tetragonal SrHfO3 | WC (remark: doubtful: it includes the strain energy of another functional's geometry) | energy relative to the Pnma phase 8.04 meV per atom
CaRh2O4 [Fd-3m], +4.5% [111] uniaxial strain | SevenNet-l3i5 (machine-learned potential) | strain-induced change in total energy 9.948 meV per atom | uniaxial normal stress (compression negative) 5.610 GPa
ThCr2Si2-type SrPd2Sb2 [I4/mmm], -0.75% (001) biaxial strain | PBE | V/N 24.5 Å^3/atom
wurtzite GaSb [P63mc] | HSE06@PBE | calculated VBM–CBM gap 0.68 eV; vs experiment: GaSb (P63mc): band gap = 0.84 eV (nanostructure, monochromated valence EELS onset)
ZrWMo2S8 [Pmm2] | optB88-vdW | formation energy from the elements -1.13 eV per atom
Fe4N [Pm-3m] | LDA | V/N 9.7 Å^3/atom; vs experiment: Fe4N (P-43m): volume = 10.89 Å³/atom (diffraction)
low quartz (SiO2) | PBE+D3(BJ) | V/N 12.1 Å^3/atom; vs experiment: volume = 12.55 Å³/atom (diffraction)
ordered In0.5Al0.5N [Cm], +2.4% (100) biaxial strain | PET-OMAD-S (machine-learned potential) | strain-induced change in total energy 14.21 meV per atom | ⟨σ∥⟩ (tension positive) 7.102 GPa
SnSi5C6 [P3m1] | PBE | a-axis length 3.176 Å | cell length c 15.68 Å | mass density 4.015 g/cm^3 | average nearest-neighbor distance ⟨dNN⟩ 1.907 Å | minimum first-shell distance around C 1.856 Å | maximum first-shell bond length around carbon 2.061 Å
MgSn5O6 [P4mm] | rev-vdW-DF2 | a-axis length 3.865 Å | cell length c 14.40 Å | mass density 5.511 g/cm^3 | average nearest-neighbor distance ⟨dNN⟩ 2.178 Å | minimum first-shell distance around O 1.981 Å | maximum first-shell bond length around oxygen 2.268 Å
MgHgSe2 [R3m] | r²SCAN0 | calculated direct band gap 2.092 eV
Hg3CdS2Te2 [P4/mmm], P = 3 GPa | rSCAN | electronic density of states near the Fermi level (within about 0.2 eV) 0.423 states/eV per atom
TiTaNb5N7 [I4mm], at 8 GPa | r²SCAN+rVV10 | V/N 10.5 Å^3/atom
In2Al2As2SbP [P1], P1 order with 67% unlike pairs | MACE-MPA-0 (machine-learned potential) | formation energy from the elements -0.29 eV per atom
WMo5N6 [C2/m] | WC | electronic density of states near the Fermi level (within about 0.4 eV) 0.483 states/eV per atom
ZrMoSi [P-62m] | PBE (remark: doubtful: it includes the strain energy of another functional's geometry) | formation energy from the elements -0.65 eV per atom